Computed values

According to r2SCAN+rVV10, InAlS₂ (P2₁/c, #14) has a volume per atom of 25 Å³ per atom.
According to r2SCAN+rVV10, the (100) facet of CaRh₂B₂ (Fddd, #70) has a WF of 3.9 eV.
According to the Bethe-Salpeter equation (on r2SCAN's bands, from HSE06's gap), Na₃BO₃ (P2₁/c, #14) (gap: HSE06) has an excitation energy of the lowest bright exciton (using the HSE06 band gap) of 5.02 eV.
At the r²SCAN level, LiMgHfPd (P4/nmm, #129) shows a formation enthalpy of -0.4 eV/atom.
At the PBE level, anti-Th3P4-type Y₄Sb₃ shows a formation enthalpy of -1.0 eV/atom.
According to HSE (33% exact exchange) defect energies in mass action, GaSb, doped with 10^18.8 cm⁻³ Mg, grown at 690 °C with anion share 0.5 and 10^−1 bar of hydrogen, annealed at 450 °C has a common logarithm of the number of holes per cubic centimeter of 18.80, a common logarithm of the compensating charge per cubic centimetre of 13.24, a log₁₀(solubility/cm⁻³) of 19.54 and a μ − μ_sat of -0.297 eV.
According to r²SCAN, KLaBe4N4 (P4/nbm) has a volume per atom of 13 Å³ per atom.
At the PBEsol against the same mixture level, CrOCl (Pmmn) (compare: mixture) shows an E(compound) − E(competing-phase mixture) in PBEsol of 44 meV per atom.
At the r2SCAN+rVV10 level, the (010) facet of HfWAs₄ (Cm, #8) shows an E_surf of 1.9 J/m2.
According to r²SCAN, Cl|Ge5|NC at −2% strain with 25×10¹² holes per cm² has a Stark-effect gap shift ΔE_g of -36 meV, a gate voltage V_g of -3.14 V and a capacitive effective thickness of 1.55 nm.
At the HSE06 level, PbTi2SnO6 (P1) shows a theoretical bandgap of 2.5 eV.
At the HSE06+D3 level, m-GaTe shows a theoretical bandgap of 1.5 eV. When it is measured, the band gap is 1.66 eV (monoclinic layered, photoluminescence).